Calculated properties

Within HSE06, CdHgZnTe3 (P3m1) is found to have an a of 4.543 Å and a lattice parameter c of 22.28 Å.

Within SevenNet-l3i5 (machine-learned potential), a Lu-on-Y substitution in strontium yttrate (SrY2O4) (Fd-3m) (1 in 8) is found to have an energy of substitution of -0.36 eV.

Within PET-OMat-S (machine-learned potential), a (100)-oriented DyNiSb2 surface (P4/nmm) (4.3 Å film) is found to have a surface energy γ of 0.69 J m⁻².

A two-dimensional crystal of MnRuSe2 (P-4m2) (1 layer) was studied in rVV10, where its total magnetic moment per atom equals 0.52 μB per atom.

Ga7NiSb8 (P-4m2) (far pair) was studied in r²SCAN, where its shortest Ni···Ni pair distance d_min equals 6.048 Å.

Within GGA-PBEsol, Zn substituting for Al in CuAlSe2 (R3m) (1 in 7) is found to have a density of states N(E) averaged over approximately E_F ± 0.4 eV of 0.156 states/eV per atom.

Within MACE-MPA-0+D3(BJ) (machine-learned potential), a two-dimensional crystal of vanadium(IV) oxyfluoride (VOF2) (Imm2) (1 layer) is found to have a cleavage energy E_cl of 0.27 J m⁻².

dinickel germanide (Ni2Ge) (P63/mmc) was studied in rVV10, where its density of states N(E) averaged over approximately E_F ± 0.4 eV equals 0.628 states/eV per atom.

K2PtSe2 (C2/m) was studied in r²SCAN (remark: doubtful), where its hole conductivity effective mass (directional harmonic mean) equals 1.637 m_0.

Sc3GaO (Cmcm) was studied in LDA (remark: doubtful: it includes the strain energy of another functional's geometry), where its ΔH_f equals -1.77 eV per atom.

A neutral Se-site vacancy in BaAl2Se2Te2 (Cccm) (28-atom cell) was studied in HSE06, where its calculated widest gap in the density of states around E_F equals 2.043 eV and its calculated E_gap (HOMO-LUMO) equals 2.043 eV.

Within HSE06, BaSbAsP (Cm) is found to have a ΔH_f of -0.66 eV per atom.

Within GGA-PBEsol, a neutral N-site vacancy (3-fold site) in SrN6 (Fddd) (56-atom cell, N-rich) (remark: doubtful) is found to have an E_form of 0.92 eV.

Within HSE06, BaCaLaNbO6 (Cm) is found to have a ρ_calc of 5.562 g/cc, an average nearest-neighbour interatomic distance of 2.124 Å, a mean Ba–neighbor distance (5 nearest neighbors) of 2.719 Å and a mean Ca–neighbor distance (5 nearest neighbors) of 2.424 Å.

A neutral native Ag interstitial in LaAg8Zn4 (C2/m) (26-atom cell, from the pure elements) was studied in r2SCAN+D3(BJ)+SOC (remark: doubtful: it includes the strain energy of another functional's geometry), where its E_form equals 1.64 eV.

Y2Pt5Cu5 (Pmmm) was studied in mBEEF, where its density of states N(E) averaged over approximately E_F ± 0.4 eV equals 0.388 states/eV per atom.

Within HSE06, a neutral Cd-site vacancy (site 1 of 2) in ordered Cd0.6Zn0.4Te (I-4m2) (30-atom cell) (remark: doubtful: the run may have ended in a false, metastable or unconverged electronic or spin state) is found to have a calculated widest gap in the density of states around E_F of 1.664 eV and a calculated E_gap (HOMO-LUMO) of 0.000 eV. When Cd0.6Zn0.4Te (alloy, F-43m) is measured, the band gap is 1.84 eV (film, 4.5 K, exciton photoluminescence plus binding energy).

Within PBEsol+SOC, Ru4Pt2CoNiAl8 (I4/mmm) is found to have a total magnetic moment per atom of 0.03 μB per atom.

Sn2MnTe4 (C2/m) was studied in GGA-PBEsol (remark: without LO-TO splitting), where its highest-frequency Γ mode without LO–TO splitting equals 195 1/cm.

Within MACE-MPA-0 (machine-learned potential), Ni substituting for Fe (site 2 of 2) in MnFe3Al4 (P4/mmm) (1 in 12) is found to have an energy of substitution of -0.73 eV.

Within r²SCAN, a Mg-on-Mn substitution in MnPdCu4 (F-43m) (1 in 4) is found to have a density of states N(E) averaged over approximately E_F ± 0.4 eV of 0.375 states/eV per atom, a degree of spin polarisation around E_F of -9.06 %, a M_tot per cell of 13.78 μ_B and a maximum atom-resolved spin moment of 4.345 μ_B.

Neutral W on the Ti site in WTi2VO8 (Cmmm) (24-atom cell) was studied in HSE06 (remark: not the ground state), where its density of states N(E) averaged over approximately E_F ± 0.4 eV equals 0.136 states/eV per atom, its degree of spin polarisation around E_F equals 70.00 %, its M_tot per cell equals 6 μ_B and its maximum atom-resolved spin moment equals 2.044 μ_B.

a (100)-oriented BaMg2AuSi surface (I4mm) (9.1 Å film) was studied in r2SCAN+rVV10 (remark: doubtful: it includes the strain energy of another functional's geometry), where its surface energy γ equals 1.03 J m⁻².

A La-on-Y substitution in ThSi2-type yttrium disilicide (I41/amd) (1 in 10) was studied in r²SCAN, where its density of states N(E) averaged over approximately E_F ± 0.4 eV equals 0.436 states/eV per atom.

TiSn4S9Se (Cm) was studied in EV93, where its average electron effective mass equals 1.07 m_0.

Within HSE06, AgGa2AsSeS (C2221) (remark: doubtful: it includes the strain energy of another functional's geometry) is found to have an enthalpy of mixing ΔH_mix from the I-4m2 end members AgGa2AsSe2 and AgGa2AsS2 of -1.484 meV per atom.

Within LDA, Rb2CdNiF6 (Fm-3m) (remark: not the ground state) is found to have a maximum atom-resolved spin moment of 1.646 μ_B.

a (11-20)-oriented Ti3CoS6 surface (R-3) (5.7 Å film) was studied in GGA-PBEsol, where its work function equals 5.29 eV.

Within r²SCAN, a Pb-on-Al substitution (site 3 of 7) in Al7P2AsSb4 (R3m) (1 in 28) is found to have an a of 4.183 Å, a lattice parameter c of 72.34 Å, a mean distance between the dopant and its 4 nearest neighbours of 2.887 Å and an atomic volume change ΔΩ/Ω_0 of 1.123 %.

RuIr2Co (P4/mmm) was studied in LDA, where its density of states N(E) averaged over approximately E_F ± 0.2 eV equals 1.223 states/eV per atom, its average band velocity magnitude at E_F equals 4.206 10⁵ m/s, its degree of spin polarisation around E_F equals 0.62 % and its maximum atom-resolved spin moment equals 0.858 μ_B.

Hf2Ta5C7 (R-3m) was studied in r2SCAN-L (remark: doubtful: it includes the strain energy of another functional's geometry), where its ΔH_f equals -0.83 eV per atom.

Within HSE06, In substituting for Hf in Hf3Zn3N (Fd-3m) (1 in 12) is found to have an energy of substitution of 2.24 eV.